DFT results

Within r2SCAN, TiHfCN (P4/mmm) is found to have a resistivity times mean free path, ρλ (mean over directions) of 10.27 10⁻¹⁶ Ω m², a resistivity times mean free path, ρλ (in the basal plane) of 10.50 10⁻¹⁶ Ω m², a resistivity times mean free path, ρλ (along c) of 9.828 10⁻¹⁶ Ω m², a Poisson's ratio (Hill average) of 0.199, a longitudinal speed of sound in a polycrystal of 7.523 km/s and a transverse speed of sound in a polycrystal of 4.612 km/s. Experimentally, TiHfCN (alloy, Fm-3m) has a Poisson's ratio of 0.21 (sound velocity).
intermetallic Ru2Ir (P-3m1) was studied in PBEsol, where its resistivity times mean free path, ρλ (mean over directions) equals 4.245 10⁻¹⁶ Ω m², its resistivity times mean free path, ρλ (in the basal plane) equals 3.752 10⁻¹⁶ Ω m², its resistivity times mean free path, ρλ (along c) equals 5.759 10⁻¹⁶ Ω m², its Poisson's ratio (Hill average) equals 0.227, its longitudinal speed of sound in a polycrystal equals 6.501 km/s and its transverse speed of sound in a polycrystal equals 3.863 km/s.
Within PBEsol, hexagonal TaB2 is found to have a resistivity times mean free path, ρλ (mean over directions) of 5.703 10⁻¹⁶ Ω m², a resistivity times mean free path, ρλ (in the basal plane) of 5.777 10⁻¹⁶ Ω m², a resistivity times mean free path, ρλ (along c) of 5.559 10⁻¹⁶ Ω m², a Poisson's ratio (Hill average) of 0.224, a longitudinal speed of sound in a polycrystal of 6.989 km/s and a transverse speed of sound in a polycrystal of 4.168 km/s.
WGeC2 (P-4m2) was studied in PBEsol, where its resistivity times mean free path, ρλ (mean over directions) equals 8.472 10⁻¹⁶ Ω m², its resistivity times mean free path, ρλ (in the basal plane) equals 7.604 10⁻¹⁶ Ω m², its resistivity times mean free path, ρλ (along c) equals 10.98 10⁻¹⁶ Ω m², its Poisson's ratio (Hill average) equals 0.323, its longitudinal speed of sound in a polycrystal equals 5.581 km/s and its transverse speed of sound in a polycrystal equals 2.853 km/s.
WSiC2 (R3m) was studied in PBEsol, where its resistivity times mean free path, ρλ (mean over directions) equals 15.50 10⁻¹⁶ Ω m², its resistivity times mean free path, ρλ (in the basal plane) equals 13.22 10⁻¹⁶ Ω m², its resistivity times mean free path, ρλ (along c) equals 23.68 10⁻¹⁶ Ω m², its Poisson's ratio (Hill average) equals 0.289, its longitudinal speed of sound in a polycrystal equals 6.742 km/s and its transverse speed of sound in a polycrystal equals 3.673 km/s.
Within PBEsol, intermetallic NiCuGa (P3m1) is found to have a resistivity times mean free path, ρλ (mean over directions) of 8.528 10⁻¹⁶ Ω m², a resistivity times mean free path, ρλ (in the basal plane) of 8.379 10⁻¹⁶ Ω m², a resistivity times mean free path, ρλ (along c) of 8.845 10⁻¹⁶ Ω m², a Poisson's ratio (Hill average) of 0.361, a longitudinal speed of sound in a polycrystal of 4.916 km/s and a transverse speed of sound in a polycrystal of 2.290 km/s.
Within PBEsol, HfZrCN (P3m1) is found to have a resistivity times mean free path, ρλ (mean over directions) of 13.91 10⁻¹⁶ Ω m², a resistivity times mean free path, ρλ (in the basal plane) of 21.48 10⁻¹⁶ Ω m², a resistivity times mean free path, ρλ (along c) of 8.159 10⁻¹⁶ Ω m², a Poisson's ratio (Hill average) of 0.243, a longitudinal speed of sound in a polycrystal of 6.694 km/s and a transverse speed of sound in a polycrystal of 3.900 km/s.
TiHfCAs (P4/mmm) was studied in PBEsol, where its resistivity times mean free path, ρλ (mean over directions) equals 12.14 10⁻¹⁶ Ω m², its resistivity times mean free path, ρλ (in the basal plane) equals 13.60 10⁻¹⁶ Ω m², its resistivity times mean free path, ρλ (along c) equals 10.00 10⁻¹⁶ Ω m², its Poisson's ratio (Hill average) equals 0.238, its longitudinal speed of sound in a polycrystal equals 5.926 km/s and its transverse speed of sound in a polycrystal equals 3.475 km/s.
PtCuAl (P3m1) was studied in r2SCAN, where its resistivity times mean free path, ρλ (mean over directions) equals 8.145 10⁻¹⁶ Ω m², its resistivity times mean free path, ρλ (in the basal plane) equals 8.342 10⁻¹⁶ Ω m², its resistivity times mean free path, ρλ (along c) equals 7.779 10⁻¹⁶ Ω m², its Poisson's ratio (Hill average) equals 0.346, its longitudinal speed of sound in a polycrystal equals 4.620 km/s and its transverse speed of sound in a polycrystal equals 2.242 km/s.
cubic Laves phase LaRh2 (on the lattice of LaPt2) was studied in PBEsol, where its resistivity times mean free path, ρλ (mean over directions) equals 17.97 10⁻¹⁶ Ω m², its Poisson's ratio (Hill average) equals 0.347, its longitudinal speed of sound in a polycrystal equals 4.072 km/s, its transverse speed of sound in a polycrystal equals 1.972 km/s and its elastic Debye temperature equals 245.6 K.
Within r2SCAN, tantalum molybdenum carbide (TaMoC2) (P-6m2) is found to have a resistivity times mean free path, ρλ (mean over directions) of 10.73 10⁻¹⁶ Ω m², a resistivity times mean free path, ρλ (in the basal plane) of 8.519 10⁻¹⁶ Ω m², a resistivity times mean free path, ρλ (along c) of 22.34 10⁻¹⁶ Ω m², a Poisson's ratio (Hill average) of 0.260, a longitudinal speed of sound in a polycrystal of 7.143 km/s and a transverse speed of sound in a polycrystal of 4.071 km/s.
Within PBE, rhombohedral Sb (R-3m) (+1% biaxial strain in the (10-10) plane) is found to have a resistivity times mean free path, ρλ (mean over directions) of 96.23 10⁻¹⁶ Ω m², an energy relative to the unstrained cell of 1.212 meV/atom and a mean in-plane stress, positive in tension of 0.578 GPa.
Within r2SCAN, NiCuAl2 (P4/mmm) is found to have a resistivity times mean free path, ρλ (mean over directions) of 11.06 10⁻¹⁶ Ω m², a resistivity times mean free path, ρλ (in the basal plane) of 10.19 10⁻¹⁶ Ω m², a resistivity times mean free path, ρλ (along c) of 13.32 10⁻¹⁶ Ω m², a Poisson's ratio (Hill average) of 0.291, a longitudinal speed of sound in a polycrystal of 6.566 km/s and a transverse speed of sound in a polycrystal of 3.563 km/s.
Within PBEsol, intermetallic TiRhCuAl (P4mm) is found to have a resistivity times mean free path, ρλ (mean over directions) of 10.61 10⁻¹⁶ Ω m², a resistivity times mean free path, ρλ (in the basal plane) of 9.869 10⁻¹⁶ Ω m², a resistivity times mean free path, ρλ (along c) of 12.47 10⁻¹⁶ Ω m², a Poisson's ratio (Hill average) of 0.318, a longitudinal speed of sound in a polycrystal of 5.985 km/s and a transverse speed of sound in a polycrystal of 3.093 km/s.
VGeSi (I4mm) was studied in PBEsol, where its resistivity times mean free path, ρλ (mean over directions) equals 12.26 10⁻¹⁶ Ω m², its resistivity times mean free path, ρλ (in the basal plane) equals 11.29 10⁻¹⁶ Ω m², its resistivity times mean free path, ρλ (along c) equals 14.80 10⁻¹⁶ Ω m², its Poisson's ratio (Hill average) equals 0.192, its longitudinal speed of sound in a polycrystal equals 7.296 km/s and its transverse speed of sound in a polycrystal equals 4.505 km/s.
Within PBEsol, intermetallic AgAl3 (I4/mmm) is found to have a resistivity times mean free path, ρλ (mean over directions) of 6.730 10⁻¹⁶ Ω m², a resistivity times mean free path, ρλ (in the basal plane) of 6.481 10⁻¹⁶ Ω m², a resistivity times mean free path, ρλ (along c) of 7.292 10⁻¹⁶ Ω m², a Poisson's ratio (Hill average) of 0.371, a longitudinal speed of sound in a polycrystal of 5.140 km/s and a transverse speed of sound in a polycrystal of 2.325 km/s.